r²SCAN gives orthorhombic monostrontium ruthenate (Imma) an enthalpy of formation of -2.05 eV/atom.

r2SCAN+rVV10 predicts that triclinic Bi2MnO3F3 (P-1) has an enthalpy of formation of -2.13 eV/atom.

rev-vdW-DF2 gives tetragonal perchlorate of potash (I4_1/a) an enthalpy of formation of -0.70 eV/atom. Experiment gives KClO4 (Pnma) a formation enthalpy of -432.8 kJ/mol (298.15 K, evaluated thermochemical table).

r²SCAN gives orthorhombic BT2 (Pmmn) an enthalpy of formation of -3.36 eV/atom.

r2SCAN+U gives triclinic LiMn2(PO4)2 (P1) an enthalpy of formation of -2.42 eV/atom.

r²SCAN predicts that monoclinic SrLa2TaAs5 (P2_1/m) has an enthalpy of formation of -1.24 eV/atom.

r²SCAN predicts that cubic NaLi2Bi (Fm-3m) has an enthalpy of formation of -0.60 eV/atom.

r2SCAN+rVV10 gives Y2CBr2 (P3m1) an enthalpy of formation of -1.54 eV/atom.

r²SCAN predicts that rhombohedral manganic fluoride (R-3c) has an enthalpy of formation of -2.84 eV/atom. When MnF3 (C2/c) is measured, the formation enthalpy is -1071.1 kJ/mol (298 K).

r2SCAN+rVV10 gives La2HfC2 (P-3m1) an enthalpy of formation of -0.47 eV/atom.

r²SCAN predicts that rhombohedral barium zirconium borate (R-3) has an enthalpy of formation of -3.18 eV/atom.

r2SCANh predicts that trigonal K3Nb3O6(BO3)2 (P31m) has an enthalpy of formation of -2.76 eV/atom.